silver hexafluoroarsenate(V) [R-3], (20-25) slab | band alignment in G0W0 (on r2SCAN's bands) (remark: a learned potential puts a cut that couldn't be used 0.35 J/m² lower) | ionisation energy by G0W0 at the most stable face 9.76 eV | electron affinity by G0W0 at the most stable face 3.27 eV
zinc(II) selenide, (110) slab | band alignment in G0W0 (on r2SCAN's bands) | ionisation energy by G0W0 at the most stable face 6.86 eV | electron affinity by G0W0 4.04 eV; vs experiment: ionisation energy = 6.82 eV ((110) face, photothreshold), electron affinity = 4.12 eV ((110) face, photoemission ionisation energy minus band gap)
Sr2GaSbO6 [I4/m], (001) surface | band alignment in G0W0 (on r2SCAN's bands) (remark: from the mean of two faces 2.2 eV apart; about 2.0 eV more on a face of like energy) | ionisation energy by G0W0 at the most stable face 6.66 eV | electron affinity by G0W0 at the most stable face 2.69 eV
ordered ZnSe0.25S0.75 [P-43m], (110) slab | band alignment in G0W0 (on r2SCAN's bands) | ionisation energy by G0W0 at the most stable face 7.19 eV | electron affinity by G0W0 3.80 eV
SrCaC2O6 [Pmc2_1], (010) slab | band alignment in G0W0 (on r2SCAN's bands) (remark: a learned potential puts a cut that couldn't be used 0.13 J/m² lower) | ionisation energy by G0W0 at the most stable face 8.40 eV | electron affinity by G0W0 at the most stable face 0.02 eV